Computed values

| Formula | Space group | System | Theory | Remark | Volume [Å³/atom] | experiment |
|---|---|---|---|---|---|---|
| FeRh2S4 | P-1 | - | GGA-PBEsol | - | 14.6 | - |
| trigonal Sc2Ge2O5 | No. 164 | - | rev-vdW-DF2 | - | 13.1 | - |
| In4Al3NAs6 | R3m | - | GGA-PBEsol | - | 24.0 | - |
| monoclinic yttrium scandium aluminum nitride (YScAl4N6) | No. 6 | uniaxial strain ε = -1.2% along [001] | GGA-PBEsol | - | 9.9 | - |
| rhombohedral Mg3Hg2SSe4 | No. 160 | uniaxial strain ε = +2.4% along [0001] | HSE06 | - | 27.1 | - |
| ZnTe | Pnma | at 1 GPa | GGA-PBEsol | - | 27.2 | ZnTe (F-43m) at ambient pressure: volume 28.08 Å³/atom (diffraction) |
| C2H6N4Se2 | P21/c | - | r2SCAN+D3(BJ) | - | 11.3 | - |
| rhombohedral niobium tungsten sulfide (NbWS4) | No. 160 | - | r2SCAN+D3(BJ) | - | 18.5 | - |
| rhombohedral strontium tantalum oxide (Sr3Ta2O8) | No. 166 | uniaxial strain ε = -2% along [1-100] | MACE-MPA-0 (machine-learned potential) | - | 16.3 | - |
| BaPbMnO4 | I4mm | - | GGA-PBEsol | doubtful: it relaxed to a cell whose proportions differ from the given one's by over 8% | 13.7 | - |
| trigonal Hg5MgS2Te4 | No. 156 | - | PBEsol+D3 | - | 29.5 | - |
| tetragonal Ta-Ag compound TaAg8 | No. 139 | (001)-plane biaxial strain: -0.8% | GGA-PBEsol | - | 16.7 | - |
| orthorhombic C4H12Si | No. 62 | at 4 GPa | rVV10 | - | 7.2 | - |
| tetragonal Mg3Be2SSe4 | No. 119 | - | r²SCAN | - | 21.6 | - |
| orthorhombic Ti-Co-Ni-Al compound Ti2Co3NiAl10 | No. 38 | uniaxial strain ε = +1.6% along [010] | HSE06 | - | 13.6 | - |
| monoclinic strontium manganese nickel germanide (SrMnNiGe2) | No. 5 | - | r²SCAN | - | 19.1 | - |
| orthorhombic hafnium zirconium vanadium nitride (Hf2ZrVN4) | No. 47 | at 3 GPa | MACE-MPA-0 (machine-learned potential) | - | 11.1 | - |
| rhombohedral Mn-Pd compound MnPd7 | No. 166 | - | r²SCAN | doubtful | 14.9 | - |
| orthorhombic Ag-Cu-Al compound Ag2CuAl5 | No. 65 | (010)-plane biaxial strain: -2.25% | PET-MAD-S 1.6 (machine-learned potential) | - | 15.1 | - |
| hexagonal yttrium rhodium boride (YRh3B2) | No. 191 | - | GGA-PBEsol | - | 12.9 | - |
| CdHg3MgTe5 | R3m | - | GGA-PBEsol | - | 34.3 | - |
| cubic scandium aluminum oxide (Sc3AlO) | No. 221 | (111)-plane biaxial strain: -3% | MACE-MPA-0 (machine-learned potential) | - | 16.2 | - |
| monoclinic magnesium gallium telluride (MgGa2Te4) | No. 5 | - | PET-OMat-S (machine-learned potential) | - | 33.5 | - |
| orthorhombic silver copper tin telluride (Ag2CuSnTe4) | No. 39 | - | PET-OMat-S (machine-learned potential) | - | 31.7 | - |
| hexagonal zirconium tungsten aluminum carbide (ZrW2AlC2) | No. 194 | - | TM | - | 12.9 | - |
| orthorhombic Ge4SSe3 | No. 65 | - | PET-OMat-S (machine-learned potential) | - | 22.1 | - |
| tetragonal sodium aluminum hydride (Na2AlH5) | No. 123 | (110)-plane biaxial strain: +2.4% | r2SCAN+rVV10 | - | 12.1 | - |
| monoclinic CdAg2SiS3Te | No. 8 | (001)-plane biaxial strain: +2.4% | HSE06 | - | 24.9 | - |
| trigonal GeSe2 | No. 164 | - | r2SCAN+rVV10 | - | 23.0 | - |
| Hg2SnSiAs4 | I-42m | - | GGA-PBEsol | - | 26.1 | - |
| triclinic C6H14Fe2N4O4Te2 | No. 2 | - | rVV10 | - | 11.7 | - |
| orthorhombic palladium platinum nickel boride (PdPtNi4B2) | No. 38 | (001)-plane biaxial strain: -0.8% | GGA-PBEsol | - | 10.2 | - |